First-principles data

CaY2BeO5(011) (Pna2_1, No. 33) by DFT-r2SCAN (remark: may be polar) → γ_surf 1.42 J m⁻²
Sc2Ti3O9 (C2/m, No. 12), gap: HSE06, wavelength: 589, thickness: 500 by r²SCAN+rVV10 → theoretical Kane energy parameter of the lowest vertical band-to-band transition 0.00 eV
ZnRuO4 (P2/c, No. 13) by DFT-r2SCAN → ρ 6.01 g/cm³, energy relative to competing phases 45 meV per atom, cohesive energy per atom 4.31 eV/atom
BaP3 (C2/m, No. 12) by G0W0 with spin-orbit coupling → theoretical bandgap 1.36 eV
HfZr2N4 (Pnma, No. 62), carriers: holes by HSE06 with spin-orbit coupling where it matters, at 300 K → HSE06 density-of-states hole mass mdh 0.79 m0
PbMgF6 (R-3, No. 148) by r²SCAN+rVV10 → ρ 5.47 g/cm³, energy relative to competing phases -23 meV per atom, cohesive energy per atom 4.07 eV/atom
La2SiAs (Cmcm, No. 63) by r²SCAN+rVV10 → theoretical bandgap 0.00 eV
Fe3ZnSb8 (P2/m, No. 10) by DFT-r2SCAN → net magnetization 0.06 μB/atom
Rb2W(O2)4(010) (P2_1/c, No. 14) by r²SCAN+rVV10 (remark: about 0.6 eV less on a face of like energy) → electron affinity Eea calculated with a semilocal XC functional 2.72 eV, ionization potential (semilocal DFT) 5.56 eV
hexagonal close-packed Mg by r²SCAN+rVV10 → surface energy weighted by Wulff facet area fractions 0.779 J m⁻², area fraction of the dominant facet family in the Wulff shape 48 %, ECS flatness 1.06, degree of elongation of the equilibrium particle shape 1, Wadell sphericity of the Wulff polyhedron 0.94, formation energy of a 5 nm nanoparticle 0.138 eV/atom; vs observed: mean surface energy 0.79 J/m²
Ba4Pt3O9 (P1, No. 1) by HSE06 with spin-orbit coupling where it matters, over all directions → CBM effective mass 4.43 m0
SrGeO3(001) (P2_1/c, No. 14) by r²SCAN+rVV10 (remark: about 0.4 eV more on a face of like energy) → electron affinity Eea calculated with a semilocal XC functional 2.84 eV, ionization potential (semilocal DFT) 6.86 eV
Ca2Ga3 (Fdd2, No. 43), O interstitial (O_i) by BEEF-vdW → binding energy for single-O insertion 3.88 eV, partial atomic volume of a single added O atom 10.5 Å3, O-induced change in net cell magnetic moment (one atom added) 0.00 Bohr magnetons
MgB2C2 (I4/mcm, No. 140) by DFT-HSE06 → theoretical bandgap 1.51 eV
Sr3Cu2O6 (I4/mmm, No. 139) by DFT-r2SCAN → ρ 5.50 g/cm³, energy relative to competing phases 62 meV per atom, cohesive energy per atom 4.73 eV/atom, electronic density of states at the Fermi level N(EF) 0.17 per eV per atom
ScGa3N4 (Cm), (11-1) surface by HSE06, as a correction to r²SCAN+rVV10 (remark: from the mean of two faces 2.2 eV apart) → HSE06 ionization potential of the most stable surface 5.76 eV, electron affinity χ calculated with HSE06 2.32 eV
Bi4O3(BO3)2 (P2_1/c, No. 14) by DFT-r2SCAN → B0 75 GPa
TbNiGa4 (Cmcm, No. 63) by DFT-r2SCAN → cell volume per atom 16.8 Å³ per atom
YNbN2 (P63/mmc) by r²SCANh → heat of formation -1.67 eV/atom
HfNbN (P4/nmm), (001) surface, slab: large by RPBE → H adsorption energy (RPBE) -0.585 eV
YCo3Ni2 (P6/mmm), (10-10) surface by RPBE → C adsorption energy (RPBE) 1.39 eV
Mg6TiO8 (Fm-3m) by the study of doping limits (r²SCAN, against HSE06's band edges) → n-type doping limit below the CBM 0.40 eV, p-type doping limit above the VBM 2.41 eV
ordered ZnSe0.5S0.5 (P-4m2, No. 115) by DFT-PBEsol → G-modulus 31 GPa, Young's modulus (Y) 82 GPa
Ba2BiInS5 (Cmc21) by G0W0 with spin-orbit coupling → theoretical bandgap 2.45 eV; vs observed: band gap 1.55 eV (UV-vis-NIR optical absorption)